TiRuCu<sub>4</sub> in F-43m, cubic, on the lattice of TiAgCu4
functional: WC
calculated band gap: 0.00 eV

MgGeN<sub>2</sub> in P3m1, trigonal, -3% uniaxial strain along [0001], other dimensions held
functional: HSE06
calculated band gap: 1.57 eV
experiment: MgGeN2 (Pna21): band gap 4.28 eV (film, optical transmittance)

Be3Zn2SeTe4 in R3m, -0.75% uniaxial strain along [11-20]
functional: SG4
calculated band gap: 1.16 eV

Al<sub>2</sub>Ga<sub>2</sub>N<sub>2</sub>PAs in Fmm2, orthorhombic
functional: HSE06
calculated band gap: 0.00 eV

ordered Cs<sub>0.5</sub>Rb<sub>0.5</sub>K<sub>0.5</sub>Na<sub>0.5</sub>S in Pmm2, orthorhombic
functional: r2SCAN
calculated band gap: 2.76 eV

Ta<sub>4</sub>W<sub>3</sub>Al in Pmmm, orthorhombic
functional: PBEsol
calculated band gap: 0.00 eV

Ti3Ni3GeSi2 in P-62m, on the lattice of Ti3Pd3GeSi2
functional: PBEsol
calculated band gap: 0.00 eV

tetragonal PdO, +1% uniaxial strain along [001]
functional: PBEsol+DMFT
calculated band gap: 0.00 eV
experiment: unstrained PdO (P42/mmc): optical gap 0.8 eV (298 K, Kramers-Kronig analysis)

MgPtPd<sub>2</sub> in P4/mmm, tetragonal, +2% biaxial strain in the (001) plane
functional: HSE06
calculated band gap: 0.00 eV

Rb<sub>2</sub>CaCl<sub>2</sub>I<sub>2</sub> in I4/mmm, tetragonal, at 4.5 GPa
functional: B3LYP
calculated band gap: 5.66 eV

Ba2N2H in C2/c, -1% biaxial strain in the (001) plane
functional: HSE06
calculated band gap: 0.00 eV

Ga<sub>2</sub>AlN<sub>3</sub> in I-4m2, tetragonal, at 7.5 GPa
functional: GW (G0W0@r2SCAN)
calculated band gap: 4.34 eV
experiment: Ga2AlN3 (alloy, P63mc): band gap 4.09 eV (film, photoluminescence peak)

Cd4Cu in I4/mmm
functional: LDA
calculated band gap: 0.00 eV

CaGeTe<sub>2</sub> in P4/mmm, tetragonal
functional: MS-PBEl
calculated band gap: 0.77 eV

Zn<sub>2</sub>SbN<sub>3</sub> in Cmc2<sub>1</sub>, orthorhombic, on the lattice of Zn2PN3
functional: PBEsol
calculated band gap: 0.74 eV
experiment: Zn2SbN3 (alloy, P63mc): band gap 1.55 eV (film, 4.25 K, near-band-edge photoluminescence)

GeTiO<sub>4</sub> in Cmmm, orthorhombic
functional: CAM-B3LYP
calculated band gap: 6.05 eV